First-principles data

trigonal ScAlAs2 (#156)
functional: DFT-PBE
bulk modulus B0: 58 GPa

Ba3C (P63/mcm), on the lattice of Ba3N
functional: AM05
calculated electronic band gap: 0.00 eV

cubic AgAu2Sn (#216)
functional: MACE-MPA-0 (machine-learned potential)
average volume per atom: 19.7 Å³ per atom

HfNbTi2O8 (Cmm2), at 2.5 GPa
functional: optB88-vdW
maximum site-projected spin moment: 0.277 μB

tetragonal NaInTe2 (#140), at 1 GPa
functional: TASK
conduction-band effective mass: 0.26 m_e

trigonal V4TiCN4 (#156)
functional: DFT-PBE
average volume per atom: 9.0 Å³ per atom

Y6InGaC2 (Fm-3m), on the lattice of Y6AlGaC2
functional: PET-MAD-S 1.6 (machine-learned potential)
bulk modulus B0: 91 GPa

rock salt indium(III) nitride (#225)
functional: DFT-PBE
longitudinal sound velocity vl (polycrystalline): 5.909 km s⁻¹
transverse elastic wave velocity in the polycrystal: 3.396 km s⁻¹
θD^el: 477.8 K
experiment: InN (P63mc): Debye temperature = 660 K (298 K)

rhombohedral Ga3Al2N4As (#160)
functional: DFT-PBE
remark: doubtful
electronic DOS in a window of about ±0.2 eV centered on the Fermi energy: 0.123 states/eV per atom

monoclinic TaNbO5 (#12), +2% uniaxial strain parallel to [010]
functional: DFT-PBE
E(ε) − E(0): 10.57 meV/atom
tension-positive uniaxial stress: 12.05 GPa

B4 magnesia, [11-20] axis strained by +1.6%, remaining dimensions unchanged
functional: GW (G0W0@PBE)
calculated minimum vertical band gap: 5.491 eV
experiment: unstrained MgO (Fm-3m): band gap = 7.8 eV (direct)

rutile hafnium dioxide
functional: DFT (r2SCAN)
average volume per atom: 12.4 Å³ per atom
experiment: HfO2 (P21/c): volume = 11.53 Å³/atom (diffraction)

monoclinic PtPdSi2 (#11), -0.5% uniaxial strain parallel to [100]
functional: DFT-PBEsol
longest Pt–neighbour distance in the first coordination sphere: 2.915 Å
average transverse strain: 0.158 %

Ba2ScBiO6 (Pmm2), on the lattice of Ba2ScTaO6
functional: DFT-PBE
average nearest-neighbor distance: 2.216 Å
average of the 6 shortest interatomic distances from the Bi site: 2.068 Å

trigonal Mo3ReS6Se2 (#156)
functional: GFN1-xTB (tight binding)
remark: doubtful: it relaxed to a cell whose proportions differ from the given one's by over 8%
electronic DOS in a window of about ±0.4 eV centered on the Fermi energy: 0.273 states/eV per atom

cubic BaSr3F8 (#221)
functional: PBE0@PBE
calculated minimum vertical band gap: 9.525 eV